Calculated properties

compound	symmetry	method	modulus of rigidity (G) [GPa]	elastic modulus [GPa]	measured
Bi8NiSi7O28	P1	r²SCAN	41	103	-
Ta4CN	C2/m	GGA-PBEsol	144	368	-
NiCd	P4/mmm	r²SCAN	49	131	-
cubic Co3O4	-	r2SCAN+U	89	235	shear modulus = 83.7 GPa (polycrystal, 295 K, resonant ultrasound spectroscopy), Young's modulus = 219 GPa (polycrystal, 295 K, resonant ultrasound spectroscopy)
K2Gd2Sb2Se9	C2/m	r2SCAN+rVV10	18	46	-
Co5Ru11	P4/mmm	r²SCAN	70	191	-
Rb2CuTaTe4	Fddd	r2SCAN+rVV10	6	16	-
Hg2CdSe3	Imm2	r2SCAN+rVV10	13	36	-
Sr16Ni15IrO48	P-1	r2SCAN+U	37	100	-
NaW2O6	Fm-3m	r²SCAN	131	333	-
Ba3PdCd3	C2/m	r²SCAN	9	25	-
CdSb2S4	C2/m	r2SCAN+rVV10	12	32	-